First-principles data

[Stillinger-Weber (force field)] Cd5Zn2Te7 (R3m): min. optical phonon freq. at Γ (imag. as negative) = 20.42 cm-1
[PET-MAD-S 1.6 (machine-learned potential)] rhombohedral Mg₂LaTaO₆ (R-3), +3% uniaxial strain along [11-20], other dimensions held: strain energy per atom = 9.680 meV per atom, σ_uniaxial (tensile > 0) = 7.893 GPa
[HSE06] tetragonal cesium tetrabromomanganate(II) (Cs₂MnBr₄) (I4/mmm) (remark: not the ground state): volume = 38.0 Å3/atom [experimental value: Cs2MnBr4 (Pnma): volume 38.27 Å³/atom (diffraction)]
[Hartree-Fock] Cd4S3Se (Pm), +4.5% shear strain between [100] and [001]: theoretical band gap = 8.09 eV
[HISS] triclinic Zr₁₀CrW (P-1), +1.6% biaxial strain in the (001) plane, other dimensions held: theoretical band gap = 0.00 eV
[r²SCAN+rVV10+SOC] Mg4Pt2PdIn (R-3m): volume = 16.6 Å3/atom
[revPBE0] MgPb3S3Se (R3m), +1.5% biaxial strain in the (0001) plane: strong-absorption onset (α = 10 μm⁻¹) = 2.973 eV, reflectivity at 589 nm = 31.28 %, refractive index at 589 nm = 3.537, extinction coefficient at 589 nm = 0.064, refractive index at 193 nm = 1.162, extinction coefficient at 193 nm = 2.048
[optB88-vdW] NbMo2Pt2Ga6 (Cm), on the lattice of NbMo2Pt2Al6: theoretical band gap = 0.00 eV
[HSE06] monoclinic CoTi₂S₄ (C2/m), at 2 GPa: theoretical band gap = 0.00 eV
[PBEsol] platinum (Pt): density of states N(E) averaged over approximately E_F ± 0.2 eV = 1.784 states/eV per atom, average Fermi velocity = 4.391 10⁵ m/s, G_VRH = 66.74 GPa, modulus of elasticity (Hill average) = 186.1 GPa, elastic stiffness c11 = 362.4 GPa, elastic stiffness c12 = 257.9 GPa [experimental value: shear modulus 64 GPa (fcc), Young's modulus 168 GPa (fcc), C11 346.7 GPa (single crystal, 300 K), C12 251 GPa (fcc)]
[CHGNet 0.3.0 (machine-learned potential)] ScCr2AlO6 (R3), +1.6% uniaxial strain along [0001], other dimensions held: strain energy per atom = 1.810 meV per atom, σ_uniaxial (tensile > 0) = 3.487 GPa
[PET-MAD-S 1.6 (machine-learned potential)] tetragonal Ta₅Pd₂ (I4/mmm): volume = 17.1 Å3/atom
[HSE06] KGaS2 (C2): volume = 31.4 Å3/atom
[r2SCAN] Sn4Se3Te (Cmmm), +2.4% biaxial strain in the (010) plane: length of lattice vector a = 8.842 Å, length of lattice vector b = 12.18 Å, c-axis length = 4.422 Å, density = 5.855 g/cm3, avg. NN distance r_NN = 3.026 Å, minimum first-shell distance around Se = 2.969 Å
[PBEsol+DMFT] MgMoF6 (P-31c), -1.6% biaxial strain in the (0001) plane: maximum PM-phase persistent d-shell moment = 1.893 μ_B, instantaneous d-shell moment (maximum over sites) = 2.109 μ_B
[SCAN] orthorhombic NiBi₂O₆ (Pnnm): density of states N(E) averaged over approximately E_F ± 0.4 eV = 0.266 states/eV per atom
[TM] tetragonal Ni₃Mg (I4/mmm): net magnetization = 0.33 μB per atom
[r2SCAN] monoclinic Sb₄SSe₅ (C2/m), -3.6% biaxial strain in the (001) plane: length of lattice vector a = 17.73 Å, length of lattice vector b = 3.904 Å, c-axis length = 8.231 Å, density = 5.444 g/cm3, avg. NN distance r_NN = 2.668 Å, minimum first-shell distance around Se = 2.576 Å
[r2SCAN] tetragonal TaV₂Ge₂ (P4/mbm) (remark: doubtful: two programs disagree under PBEsol): extinction coefficient at 589 nm = 2.995
[SevenNet-l3i5 (machine-learned potential)] tetragonal MnFeCoPt (I-4m2) (remark: not the ground state; doubtful: it relaxed to a cell whose proportions differ from the given one's by over 8%): E_form = -0.19 eV atom⁻¹
[r2SCAN] YSc3In2N6 (Amm2), -3.6% biaxial strain in the (001) plane (remark: doubtful): electron band mass = 0.36 mₑ
[LDA] SnPt2STe4Se (Cm), +1.5% shear strain between [001] and [010]: density of states N(E) averaged over approximately E_F ± 0.2 eV = 0.210 states/eV per atom
[r2SCAN] rhombohedral KBiCl₆ (R-3m) (remark: doubtful): hole effective mass m_h* harmonically averaged over directions = 1.780 mₑ
[PBEsol0] trigonal PtZrSnSe₆ (P312): theoretical direct gap E_g,dir = 2.100 eV